- GaBr2I (C2/m): HSE06+D3 mass density 4.689 g/cm^3, mean nearest-neighbor separation 2.598 Å, lattice parameter a 6.496 Å, unit-cell edge length b 11.75 Å, c lattice constant 6.855 Å, β (conventional cell) 105.2 degrees
- Zn2Al2S2Se3 (P-3m1): rev-vdW-DF2 reciprocal of the direction-averaged inverse hole effective mass 0.456 m0
- Ta3Sn (Pm-3n): PBEsol mean atomic volume 18.2 A^3/atom; vs measured: volume 18.36 Å³/atom (diffraction)
- AuSn4InSb4 (P2): PBEsol shortest bond length from Au to its first coordination sphere 2.874 Å, largest Au–ligand distance in the first coordination shell 2.936 Å
- C4H5ClN2O4 (P21/c), at 3 GPa: revPBE0 calculated minimum direct band gap 5.633 eV
- NaLaIn2I6 (R3), -1.5% uniaxial strain along [0001]: PBEsol (remark: doubtful: two programs disagree under PBEsol) average electron effective mass 3.66 m0
- Mo2Al3 (I4/mmm), +1.2% biaxial strain in the (001) plane: PBEsol+DMFT long-time d-shell moment in the paramagnet (maximum over sites) 0.060 Bohr magnetons, instantaneous d-shell moment (maximum over sites) 1.740 Bohr magnetons, quasiparticle mass enhancement 1.098
- TlCrIO6 (C2), spins 120° spiral: PBEsol net magnetization 0.00 μB/atom
- Hf2MnRh (P4/mmm): LDA DOS within ~0.2 eV of E_F 0.284 states/eV per atom
- Cu2ZnPbTe4 (Aem2): PBEsol formation energy per atom -0.11 eV per atom
- Mn2Ta2CSi2 (I4/mmm): HSEsol (remark: doubtful) mean atomic volume 12.6 A^3/atom
- CoMn7 (Fm-3m): r²SCAN+rVV10 (remark: not the ground state; doubtful) DOS within ~0.2 eV of E_F 1.299 states/eV per atom
- ScRhAuSn (I-4m2): PBEsol DOS within ~0.2 eV of E_F 0.600 states/eV per atom, average Fermi velocity 3.470 10⁵ m/s
- In3SiCP2N (Pm): PBEsol mean atomic volume 18.1 A^3/atom
- ScBr2I (C2/m), -1.2% biaxial strain in the (001) plane: LDA average electron effective mass 1.20 m0
- Fe5Si (P-62m), +1% biaxial strain in the (0001) plane, other dimensions held: r2SCAN (remark: doubtful) strain energy per atom 2.377 meV/atom, mean in-plane normal stress in the tension-positive convention 3.183 GPa